Simulation summary

Formula	Symmetry	Case	Functional	Result	measured
ZrRh3	R-3m, no. 166	-	r²SCAN	average volume per atom 15.2 Å3/atom	ZrRh3 (Pm-3m): volume 15.06 Å³/atom (diffraction)
BaPdGe3	Fmm2, no. 42	-	HSE	theoretical band-gap energy 0.00 eV	-
Ba2SrZn3O6	C2, no. 5	-	GGA-PBEsol	low-frequency dielectric constant 14.5	-
BeOsSi	I4mm, no. 107	-	LAK	formation energy from the elements -0.50 eV per atom	-
Ba2Ga	I4/mmm, no. 139	-	GGA-PBEsol	softest optical mode frequency at q = 0 (negative if unstable) 63.65 cm-1; ab-plane electron-phonon resistivity at room temperature 27.49 μΩ·cm; c-axis electron-phonon resistivity at room temperature 82.82 μΩ·cm; electron-phonon coupling strength λ 0.386; electron mean free path at room temperature 6.343 nm	-
Li2YScS4	P2/m	-	PET-OMat-S (machine-learned potential)	bulk elastic modulus 51 GPa	-
KNaSbH	P3m1, no. 156	-	MACE-MPA-0 (machine-learned potential)	formation energy from the elements -0.29 eV per atom	-
Sc2Se	I4/mmm, no. 139	on the lattice of Sc2Te	PET-OMAD-S (machine-learned potential)	softest optical mode frequency at q = 0 (negative if unstable) 77.68 cm-1	-